Computed values

Crystal  Space group  Case  experiment  Theory  Result
Ba3Dy2P4S16  Pbcn  -  -  revPBE  E_f -1.14 eV/atom
Cs2AgVS4  Fddd, no. 70  r2SCAN+rVV10 optimized structure  -  G0W0@r2SCAN, plus r2SCAN's shift by spin-orbit coupling  computed smallest direct gap 3.04 eV
Sr2InNbO6  P2_1/c, no. 14  -  -  r2SCAN+D4  E_f -2.94 eV/atom
K4Nb6O17  Pna2_1, no. 33  -  volume 15.55 Å³/atom (diffraction)  RPBE  volume 16.8 Å³/atom
Cr3B4  Immm, no. 71  -  -  rVV10  total magnetic moment per atom 0.00 μB per atom
RbC8  Fddd, no. 70  -  Debye temperature 361.9 K (calorimetric, low-temperature calorimetry)  vdW-DF2  longitudinal wave velocity vl 8.56 km s⁻¹; transverse sound velocity 5.22 km s⁻¹; ΘD 291 K
ferruccite (NaBF4)  Cmcm  -  a = 6.842, b = 6.272, c = 6.795 Å (293 K, synchrotron powder XRD, on the paper's own axes)  RPBE  a 7.164 Å; lattice parameter b 6.628 Å; lattice parameter c 7.122 Å
c-Zr3N4  -  -  -  revPBE  E_f -1.32 eV/atom